At the vdW-DF2 level, Cr2Ni3Zn (space group P4/mmm) (remark: doubtful: it includes the strain energy of another functional's geometry) shows a ΔHf of 0.06 eV atom⁻¹. At the GGA-PBEsol level, 4H-SiC (pressure: 9 GPa) shows a V/N of 10.0 Å³/atom. Measurements on SiC (R3m) at ambient pressure find a volume of 10.33 Å³/atom (diffraction). At the PBE+D3(BJ) level, WMo3S8 (space group Imm2) (uniaxially strained by -1.5% along [100]) (remark: doubtful) shows a me* of 0.54 m₀. According to DFT-LDA, In2AlAs2Sb (space group Imm2) ([001] axis strained by +2.4%, remaining dimensions unchanged) has a calculated band-gap energy of 0.00 eV.